First-principles data

Calculations on ZnO (zinc monoxide) (space group P4/mmm, no. 123) (+1.2% biaxial strain in the (001) plane) with LDA yield a mean atomic volume of 13.5 Å^3/atom. Experiment gives unstrained ZnO (P63mc) a volume of 11.90 Å³/atom (293 K, diffraction).
Calculations on WMo2ReS8 (space group P3m1, no. 156) (+0.75% biaxial strain in the (0001) plane) with PBE+D3(BJ) yield a mean atomic volume of 17.4 Å^3/atom.
Calculations on Cr (elemental chromium) (space group Im-3m, no. 229) with MACE-MPA-0 (machine-learned potential) yield a mean atomic volume of 11.8 Å^3/atom. Experiment gives it a volume of 11.99 Å³/atom (diffraction).
Calculations on B20 cobalt monosilicide (+2% uniaxial strain along [001]) with PBEsol yield a mean atomic volume of 10.7 Å^3/atom.
Calculations on LuGa2AlO6 (space group Cm, no. 8) with PBE yield a mean atomic volume of 12.2 Å^3/atom.
Calculations on Ta5Ni4P4 (space group I4/m) with PBE yield a mean atomic volume of 13.4 Å^3/atom.
With LDA, we obtain for BN (boron nitride) (space group P-6m2, no. 187) (at 1.5 GPa) a mean atomic volume of 8.2 Å^3/atom. In experiments on BN (F-43m) at ambient pressure, the volume is 5.91 Å³/atom (diffraction).
Calculations on PdNiGaAg (space group Cm) with SevenNet-l3i5 (machine-learned potential) yield a mean atomic volume of 14.9 Å^3/atom.
With PET-OMat-S+D3(BJ) (machine-learned potential), we obtain for rhombohedral lanthanum aluminium oxide (space group R-3c, no. 167) (+3% biaxial strain in the (0001) plane) a mean atomic volume of 11.4 Å^3/atom. As measured, unstrained LaAlO3 (R-3c) has a volume of 10.85 Å³/atom (diffraction).
Calculations on Ti2AgCu3 (space group P3m1, no. 156) with r²SCAN yield a mean atomic volume of 14.4 Å^3/atom.
With Stillinger-Weber (force field), we obtain for Cd5ZnS5Se (space group P2, no. 3) a mean atomic volume of 24.4 Å^3/atom.
With r²SCAN, we obtain for Na2OsBr6 (space group Fm-3m, no. 225) a mean atomic volume of 29.4 Å^3/atom.